DFT results

RbCs<sub>2</sub>AsF<sub>6</sub> (space group #225), arsenic-site indium, 1/4 substitution by r²SCAN => calculated widest band gap in the vicinity of the Fermi level 4.363 eV, calculated E<sub>gap</sub> (HOMO-LUMO) 4.363 eV
BaHOBr (space group #62) by r2SCAN+D4 => calculated widest band gap in the vicinity of the Fermi level 5.118 eV, calculated E<sub>gap</sub> (HOMO-LUMO) 5.118 eV
ZnCdTe<sub>2</sub> (space group #1), zinc-site magnesium (site 3 of 4), 1/8 substitution by CAM-B3LYP => calculated widest band gap in the vicinity of the Fermi level 4.225 eV, calculated E<sub>gap</sub> (HOMO-LUMO) 4.225 eV
AlLiRb<sub>2</sub>H<sub>6</sub> (space group #164), neutral oxygen interstitial defect, 60 atoms per supercell by HSE => calculated widest band gap in the vicinity of the Fermi level 3.612 eV, calculated E<sub>gap</sub> (HOMO-LUMO) 3.612 eV
In<sub>2</sub>KClBr<sub>2</sub> (space group #139), neutral bromine vacancy, 30 atoms per supercell by HSE => calculated widest band gap in the vicinity of the Fermi level 1.995 eV, calculated E<sub>gap</sub> (HOMO-LUMO) 0.000 eV
MnMgLi<sub>2</sub>F<sub>6</sub> (space group #146), lithium-site lead (site 1 of 2), 1/8 substitution by HSE => calculated widest band gap in the vicinity of the Fermi level 3.167 eV, calculated E<sub>gap</sub> (HOMO-LUMO) 1.979 eV, total spin magnetic moment of the cell 19 Bohr magnetons, maximum local spin moment 4.436 Bohr magnetons
gamma-GaSe (space group R3m), Sc substituting for Ga (site 2 of 2), 1 in 14 by r²SCAN => calculated widest band gap in the vicinity of the Fermi level 1.317 eV, calculated E<sub>gap</sub> (HOMO-LUMO) 1.317 eV [lab value: undoped GaSe (R3m): band gap 2.1 eV (Photoluminescence)]
ZnCd<sub>2</sub>Mg<sub>3</sub>Se<sub>6</sub> (space group #156), selenium-site chlorine (next to 1 Mg and 3 Zn), 1/24 substitution by HSE (remark: doubtful: a missing or small moment may come from starting with too little spin, or none) => calculated widest band gap in the vicinity of the Fermi level 1.595 eV, calculated E<sub>gap</sub> (HOMO-LUMO) 0.000 eV, total spin magnetic moment of the cell 0.000 Bohr magnetons, maximum local spin moment 0.000 Bohr magnetons
In8P4As3Sb (space group P3m1), neutral Sb-on-P antisite (site 3 of 4), 48-atom cell by SCAN0 => calculated widest band gap in the vicinity of the Fermi level 0.690 eV, calculated E<sub>gap</sub> (HOMO-LUMO) 0.690 eV
Al<sub>2</sub>GaScN<sub>4</sub> (space group #65), gallium-site germanium, 1/4 substitution by GGA-PBEsol => calculated widest band gap in the vicinity of the Fermi level 2.015 eV, calculated E<sub>gap</sub> (HOMO-LUMO) 0.000 eV
Ga<sub>2</sub>TiF<sub>8</sub> (space group #12) by DSH => calculated widest band gap in the vicinity of the Fermi level 5.137 eV, calculated E<sub>gap</sub> (HOMO-LUMO) 5.137 eV
wolframite-type TaGaO<sub>4</sub>, gallium-site iron, 1/4 substitution by r2SCAN+rVV10 => calculated widest band gap in the vicinity of the Fermi level 2.009 eV, calculated E<sub>gap</sub> (HOMO-LUMO) 2.009 eV [lab value: undoped TaGaO4 (P2/c): band gap 4.61 eV (powder, diffuse reflectance)]
MgCa<sub>4</sub>S<sub>5</sub> (space group #71), neutral calcium self-interstitial, 30 atoms per supercell by r2SCAN+D3(BJ) => calculated widest band gap in the vicinity of the Fermi level 3.003 eV, calculated E<sub>gap</sub> (HOMO-LUMO) 0.000 eV
antifluorite Mg<sub>2</sub>C, magnesium-site rhodium, dopant: Rh, 6.25% by HSE => calculated widest band gap in the vicinity of the Fermi level 0.503 eV, calculated E<sub>gap</sub> (HOMO-LUMO) 0.000 eV
AlGa<sub>2</sub>InAs<sub>4</sub> (space group #121) by r2SCAN+D3(BJ)-ATM => calculated widest band gap in the vicinity of the Fermi level 1.071 eV, calculated E<sub>gap</sub> (HOMO-LUMO) 1.071 eV
MnZnAc<sub>2</sub>O<sub>6</sub> (space group #12), neutral fluorine interstitial defect, 30 atoms per supercell by HSE (remark: doubtful) => calculated widest band gap in the vicinity of the Fermi level 1.962 eV
In5P2As3 (space group F222), S substituting for As (site 2 of 2), 1 in 9 by HSE => calculated widest band gap in the vicinity of the Fermi level 0.635 eV, calculated E<sub>gap</sub> (HOMO-LUMO) 0.000 eV [lab value: In5P2As3 (alloy, F-43m): band gap 0.79 eV (film, 77 K, photoluminescence)]
MoLa<sub>2</sub>O<sub>6</sub> (space group #142), oxygen-site selenium (4-fold site), 1/24 substitution by EV93 => calculated widest band gap in the vicinity of the Fermi level 1.888 eV, calculated E<sub>gap</sub> (HOMO-LUMO) 1.888 eV [lab value: MoLa2O6 (I41/acd): optical gap 3.65 eV (at an unstated temperature, by reflection spectroscopy, on a powder)]
Sr2LaTaO6 (space group P21/c), Ca substituting for La, 1 in 4 by GGA-PBEsol => calculated widest band gap in the vicinity of the Fermi level 3.883 eV, calculated E<sub>gap</sub> (HOMO-LUMO) 0.000 eV
Sr<sub>4</sub>N<sub>2</sub>BrI (space group #166), neutral strontium vacancy (site 2 of 2), 32 atoms per supercell by r²SCAN => calculated widest band gap in the vicinity of the Fermi level 1.640 eV, calculated E<sub>gap</sub> (HOMO-LUMO) 0.063 eV
Hf<sub>2</sub>PbCaO<sub>6</sub> (space group #44), neutral antisite calcium on the lead sublattice, 40 atoms per supercell by DD-RSH-CAM => calculated widest band gap in the vicinity of the Fermi level 5.453 eV, calculated E<sub>gap</sub> (HOMO-LUMO) 5.453 eV
AlGaSb<sub>2</sub> (space group #122), antimony-site arsenic, 1/16 substitution by GGA-PBEsol => calculated widest band gap in the vicinity of the Fermi level 0.600 eV, calculated E<sub>gap</sub> (HOMO-LUMO) 0.600 eV
CoGeO<sub>3</sub> (space group #15), germanium-site gallium, 1/8 substitution by r2SCAN+rVV10 => calculated widest band gap in the vicinity of the Fermi level 1.069 eV, calculated E<sub>gap</sub> (HOMO-LUMO) 0.023 eV
orthorhombic CuGeO<sub>3</sub>, copper-site tin, 1/6 substitution by HISS (remark: not the ground state; doubtful: the moment doesn't fit the electron count, so bands are partly filled on this k-mesh) => calculated widest band gap in the vicinity of the Fermi level 1.477 eV, calculated E<sub>gap</sub> (HOMO-LUMO) 0.000 eV, total spin magnetic moment of the cell 3.25 Bohr magnetons, maximum local spin moment 0.777 Bohr magnetons [lab value: undoped CuGeO3 (orthorhombic chain germanate, Pmma): band gap 3.5 eV (optical absorption)]
YSeF (space group P-6m2), Zr substituting for Y, 1 in 8 by HSE (remark: doubtful: the moment doesn't fit the electron count, so bands are partly filled on this k-mesh) => calculated widest band gap in the vicinity of the Fermi level 1.501 eV, calculated E<sub>gap</sub> (HOMO-LUMO) 0.000 eV, total spin magnetic moment of the cell 0.750 Bohr magnetons, maximum local spin moment 0.493 Bohr magnetons
TiSi<sub>6</sub>C<sub>7</sub> (space group #44) by GFN1-xTB (tight binding) => calculated widest band gap in the vicinity of the Fermi level 0.862 eV, calculated E<sub>gap</sub> (HOMO-LUMO) 0.862 eV
CuLi<sub>6</sub>B<sub>4</sub>O<sub>10</sub> (space group #1), neutral lithium vacancy (site 2 of 6), 42 atoms per supercell by HSE (remark: doubtful) => calculated widest band gap in the vicinity of the Fermi level 2.154 eV
Sr<sub>2</sub>B<sub>2</sub>S<sub>5</sub> (space group #1) by HSE => calculated widest band gap in the vicinity of the Fermi level 3.729 eV, calculated E<sub>gap</sub> (HOMO-LUMO) 3.729 eV
Al<sub>2</sub>GaIn<sub>3</sub>Sb<sub>6</sub> (space group #3), neutral antimony vacancy (next to 1 Al, 1 Ga and 2 In), 24 atoms per supercell by HSE => calculated widest band gap in the vicinity of the Fermi level 0.446 eV, calculated E<sub>gap</sub> (HOMO-LUMO) 0.000 eV
FeBe<sub>4</sub>Si (space group #216), iron-site rhenium, dopant: Re, 25% by r²SCAN => calculated widest band gap in the vicinity of the Fermi level 0.319 eV, calculated E<sub>gap</sub> (HOMO-LUMO) 0.000 eV
1T-SnSe<sub>2</sub> (space group #164) by HISS => calculated widest band gap in the vicinity of the Fermi level 1.589 eV, calculated E<sub>gap</sub> (HOMO-LUMO) 1.589 eV [lab value: band gap 0.97 eV (trigonal, indirect)]
TaLaBa<sub>2</sub>O<sub>6</sub> (space group #148), lanthanum-site cerium, 1/4 substitution by DD-PBE0 => calculated widest band gap in the vicinity of the Fermi level 3.135 eV, calculated E<sub>gap</sub> (HOMO-LUMO) 2.493 eV, total spin magnetic moment of the cell 1 Bohr magnetons, maximum local spin moment 0.975 Bohr magnetons